ordered W$_{1.5}$Mo$_{1.5}$Rh (P$\bar{4}$m2); PBEsol; lowest optical phonon at the zone centre (negative if imaginary): 101.5 cm⁻¹
Cs2SeCl4Br2 (I4/mmm); LDA (remark: doubtful); hole mass (harmonic mean over directions): 2.278 m_e
HfPtS$_2$ (R$\bar{3}$m); PBEsol (remark: without LO-TO splitting); top optical phonon: 459 cm⁻¹
La$_4$Co$_2$Zn$_2$BC (I4/mmm); PBEsol (remark: without LO-TO splitting); top optical phonon: 785 cm⁻¹
AlGa3S2Te4 (P1); PBEsol; volume: 28.1 Å³ per atom
SrFe$_2$F$_6$ (P$\bar{3}$1m); PBEsol; density of states within about 0.2 eV of the Fermi level: 0.823 states/eV per atom; spin polarisation near the Fermi level: -100 %; largest spin moment on one atom: 3.540 μB
MgPb$_2$SnSe$_2$S$_2$ (P2/m); LC-ωPBE; volume: 25.0 Å³ per atom
Ca$_3$Zn$_2$Ga (P4/mmm), (100) biaxial strain, ε = +1%; r2SCAN (remark: without LO-TO splitting); top optical phonon: 176 cm⁻¹
BBr$_3$ (P6$_3$/m); vdW-DF-cx; computed band gap: 3.33 eV
CsCl-type PdCu; r2SCAN; volume: 13.2 Å³ per atom [experiment: volume = 13.34 Å³/atom (diffraction)]
ZrWGeSi3 (P4mm), on the lattice of TaWGeSi3; BEEF-vdW; density of states within about 0.2 eV of the Fermi level: 0.310 states/eV per atom
Sc3TiAu4 (P4/mmm); PBEsol; net moment: 0.11 μB per atom
AlBP$_2$ (R3m), +1% strain applied along the [0001] axis; r2SCAN (remark: without LO-TO splitting); top optical phonon: 700 cm⁻¹
ScAgS2 (C2); PET-OMat-S+D3(BJ) (machine-learned potential); shear modulus (Hill average): 25.94 GPa; Young's modulus (Hill average): 69.97 GPa; Poisson's ratio (Hill average): 0.349; longitudinal speed of sound in a polycrystal: 4.868 km/s; transverse speed of sound in a polycrystal: 2.345 km/s; elastic Debye temperature: 293.6 K
Au (Fm-3m), +1% uniaxial strain along [110]; r2SCAN; resistivity at 300 K: 2.9 μΩ cm [experiment: unstrained Au (Fm-3m): resistivity = 2.3 μΩ cm (bonding wire)]
IrAl$_7$ (Cmmm); PET-OMAD-S (machine-learned potential) (remark: without LO-TO splitting); top optical phonon: 381 cm⁻¹
SrAsH (P2$_1$/m); PBEsol; volume: 21.4 Å³ per atom
W3VC2N2 (R-3m); AM05; volume: 9.7 Å³ per atom
NbRh$_2$Al (P4/mmm); OFR2; density of states within about 0.2 eV of the Fermi level: 0.528 states/eV per atom; mean Fermi velocity: 5.799 10⁵ m/s
Ca$_2$Al$_2$O$_5$ (Fmmm); PBEsol; energy of formation: -3.08 eV per atom [experiment: Ca2Al2O5 (phase not stated): formation enthalpy = -707 kcal/mol (298 K)]
Ta$_3$Cr (P4/mmm); rSCAN (remark: doubtful: a missing or small moment may come from starting with too little spin, or none); density of states within about 0.2 eV of the Fermi level: 1.260 states/eV per atom; mean Fermi velocity: 4.703 10⁵ m/s
Cu3Au-type TiIr$_3$; PBEsol; lowest optical phonon at the zone centre (negative if imaginary): 133.6 cm⁻¹
PdPtAgIn (I4/mmm); PBEsol; volume: 16.4 Å³ per atom
Ni$_9$InSb$_2$ (P$\bar{3}$m1); MACE-MPA-0 (machine-learned potential) (remark: without LO-TO splitting); top optical phonon: 240 cm⁻¹
HfMoSe4 (C2/m); rVV10; energy of formation: -0.75 eV per atom
Sn$_2$WMoTe$_8$ (P3m1); r2SCAN+rVV10; density: 7.525 g/cm³; mean distance to the nearest neighbour: 2.881 Å; lattice constant a: 3.641 Å; lattice constant c: 29.56 Å; mean distance from the Te site to its 3 nearest neighbours: 2.882 Å
MgTl$_2$Se$_4$ (R$\bar{3}$m); r2SCAN+D3(BJ); computed band gap: 0.21 eV
HfWS$_2$Te$_2$ (P3m1); LDA (remark: doubtful: it includes the strain energy of another functional's geometry); energy of formation: -0.74 eV per atom
SrMgZn$_2$Ge$_2$ (P$\bar{3}$m1), (0001) biaxial strain, ε = -2.4%; HSE06; lowest optical phonon at the zone centre (negative if imaginary): 57.84 cm⁻¹
PtSi$_4$C$_4$Sn (P3m1), biaxially strained by +1.5% in the (11$\bar{2}$0) plane, cell otherwise fixed; r2SCAN; lowest optical phonon at the zone centre (negative if imaginary): 55.08 cm⁻¹
BaSr$_2$V$_2$O$_8$ (R3m); r2SCAN; energy of formation: -3.12 eV per atom
Ga4S4TeSe (Imm2); SOGGA; mean electronic relative permittivity: 5.953; long-wavelength refractive index (mean over directions): 2.440